Calculations on InGa2As3 (space group Imm2) (+4.5% uniaxial strain along [001]) with PBEsol yield a volume per atom of 25.2 Å³/atom. As measured, WTe2 (6-layer polytype, Pmn21) has a band gap of 0.03 eV (film, doped, 2 layers, 10 K, ARPES). Calculations on 2H-WTe2 (space group P63/mmc) with LDA+SOC yield a theoretical electronic band gap of 0.60 eV.